DFT results

CuLiPt2Mn4 (No. 21) was studied in r²SCAN, where its mass density equals 10.14 g/cm³, its nearest-neighbor distance averaged over all atoms equals 2.662 Å, its unit-cell edge length a equals 5.331 Å, its cell parameter along the b axis equals 7.838 Å, its c-axis lattice parameter equals 5.334 Å and its ⟨dNN⟩ (Li site, 12-fold coordination) equals 2.703 Å.
Ga2Pd2PtLa (No. 65) (-3.6% isotropic strain within the (010) plane) was studied in r²SCAN (remark: doubtful), where its longest Ga–X distance (X = first-shell neighbor) equals 2.567 Å.
Within LDA, GaHg2NaS4 (No. 121) (+1.5% isotropic strain within the (001) plane) is found to have a mh* (harmonic average over directions) of 0.303 m0.
Within r²SCAN, Mn2HfAs2 (No. 139) (-1% isotropic strain within the (110) plane) is found to have an average DOS within approximately ±0.2 eV of the Fermi level of 0.710 states/eV per atom, an elastic strain energy of 2.075 meV per atom and a mean biaxial stress (tension positive) of -2.425 GPa.
Within r²SCAN, Au4Mo (No. 12) (-1% isotropic strain within the (010) plane) is found to have a total magnetic moment per atom of 0.00 μB/atom.
Within r²SCAN, In3KI4 (No. 65) is found to have a bulk elastic modulus of 15 GPa.
tellurium (Te) (No. 221) (at 6 GPa) was studied in GW (G0W0@PBEsol), where its calculated electronic band gap equals 0.00 eV. In experiments on Te (P3221) at ambient pressure, the band gap is 0.33 eV.
CaSn2Te3 (P-3m1) (-1% biaxial strain in the (0001) plane) was studied in BEEF-vdW, where its effective mass of electrons equals 0.18 m0.
Within HSE06, Mg4Au3 (No. 139) (+1.2% isotropic strain within the (110) plane) is found to have a calculated electronic band gap of 0.00 eV.
Fe3Mn (No. 59) was studied in SevenNet-0 (machine-learned potential), where its lowest Γ-point phonon frequency excluding acoustic modes (imaginary reported as negative) equals 101.9 cm-1.
Co9Zr2Hf (No. 166) (-1% isotropic strain within the (0001) plane) was studied in r²SCAN, where its unit-cell edge length a equals 4.678 Å, its c-axis lattice parameter equals 23.67 Å, its mass density equals 9.899 g/cm³, its nearest-neighbor distance averaged over all atoms equals 2.436 Å, its minimum first-shell distance around Hf equals 2.701 Å and its longest Hf–X distance (X = first-shell neighbor) equals 3.257 Å.
IrNb5 (No. 65) (at 4 GPa) was studied in rev-vdW-DF2, where its mean atomic volume equals 16.7 Å³/atom.